DFT results

When dizirconium carbide (Zr2C) (P-3m1) is calculated with r²SCAN+rVV10, harmonic, the lowest optical phonon frequency ω_opt(Γ) in r2SCAN (< 0 if imaginary) is 19 1/cm, the r2SCAN maximum zone-center phonon frequency without the nonanalytic correction is 572 1/cm, the ω_min at cell-doubling q-points (r2SCAN, negative if imaginary) is -28 1/cm, the phonon ω_min (r2SCAN, negative if imaginary, else 0) is -28 1/cm and the maximum phonon wavenumber at the r2SCAN level is 583 1/cm.

We ran r²SCAN, harmonic on hcp elemental gadolinium (P63/mmc) and found that its lowest optical phonon frequency ω_opt(Γ) in r2SCAN (< 0 if imaginary) is 65 1/cm, its r2SCAN maximum zone-center phonon frequency without the nonanalytic correction is 85 1/cm, its ω_min at cell-doubling q-points (r2SCAN, negative if imaginary) is 43 1/cm, its phonon ω_min (r2SCAN, negative if imaginary, else 0) is 0 1/cm, its maximum phonon wavenumber at the r2SCAN level is 114 1/cm and its centre of gravity of the r²SCAN vibrational density of states is 79 1/cm.

When RbVF6 (R-3) is calculated with r²SCAN, harmonic, the lowest optical phonon frequency ω_opt(Γ) in r2SCAN (< 0 if imaginary) is 69 1/cm, the r2SCAN maximum zone-center phonon frequency without the nonanalytic correction is 668 1/cm, the ω_min at cell-doubling q-points (r2SCAN, negative if imaginary) is 34 1/cm, the phonon ω_min (r2SCAN, negative if imaginary, else 0) is 0 1/cm, the maximum phonon wavenumber at the r2SCAN level is 751 1/cm and the centre of gravity of the r²SCAN vibrational density of states is 285 1/cm.

When strontium scandate (SrSc2O4) (Fd-3m) is calculated with r²SCAN, harmonic, the lowest optical phonon frequency ω_opt(Γ) in r2SCAN (< 0 if imaginary) is 151 1/cm, the r2SCAN maximum zone-center phonon frequency without the nonanalytic correction is 639 1/cm, the ω_min at cell-doubling q-points (r2SCAN, negative if imaginary) is 71 1/cm, the phonon ω_min (r2SCAN, negative if imaginary, else 0) is 0 1/cm, the maximum phonon wavenumber at the r2SCAN level is 646 1/cm and the centre of gravity of the r²SCAN vibrational density of states is 329 1/cm.

When CuHgBeAlTe4 (I-4) is calculated with r²SCAN, harmonic, the lowest optical phonon frequency ω_opt(Γ) in r2SCAN (< 0 if imaginary) is 48 1/cm, the r2SCAN maximum zone-center phonon frequency without the nonanalytic correction is 426 1/cm, the ω_min at cell-doubling q-points (r2SCAN, negative if imaginary) is 31 1/cm, the phonon ω_min (r2SCAN, negative if imaginary, else 0) is 0 1/cm, the maximum phonon wavenumber at the r2SCAN level is 437 1/cm and the centre of gravity of the r²SCAN vibrational density of states is 162 1/cm.

We ran harmonic phonons (r²SCAN, with PBEsol+U's Born charges) on NaV2O5 (C2/m) and found that its lowest optical phonon frequency ω_opt(Γ) in r2SCAN (< 0 if imaginary) is -31 1/cm, its r2SCAN maximum zone-center phonon frequency without the nonanalytic correction is 1036 1/cm, its ω_min at cell-doubling q-points (r2SCAN, negative if imaginary) is -57 1/cm, its phonon ω_min (r2SCAN, negative if imaginary, else 0) is -57 1/cm and its maximum phonon wavenumber at the r2SCAN level is 1055 1/cm. As measured, NaV2O5 (Pmmn) has a highest zone-centre phonon of 969 cm⁻¹ (Raman scattering).

We ran r²SCAN, harmonic on Cs2Zr9Ru12Al5Sb2 (P-4m2) (element: Cs) and found that its lowest optical phonon frequency ω_opt(Γ) in r2SCAN (< 0 if imaginary) is 21 1/cm, its r2SCAN maximum zone-center phonon frequency without the nonanalytic correction is 332 1/cm, its ω_min at cell-doubling q-points (r2SCAN, negative if imaginary) is 7 1/cm, its phonon ω_min (r2SCAN, negative if imaginary, else 0) is 0 1/cm, its maximum phonon wavenumber at the r2SCAN level is 333 1/cm and its centre of gravity of the r²SCAN vibrational density of states is 172 1/cm.

We ran r²SCAN+rVV10, harmonic on RbZr2SeS3 (Cmcm) and found that its lowest optical phonon frequency ω_opt(Γ) in r2SCAN (< 0 if imaginary) is 24 1/cm, its r2SCAN maximum zone-center phonon frequency without the nonanalytic correction is 318 1/cm, its ω_min at cell-doubling q-points (r2SCAN, negative if imaginary) is 18 1/cm, its phonon ω_min (r2SCAN, negative if imaginary, else 0) is 0 1/cm, its maximum phonon wavenumber at the r2SCAN level is 332 1/cm and its centre of gravity of the r²SCAN vibrational density of states is 174 1/cm.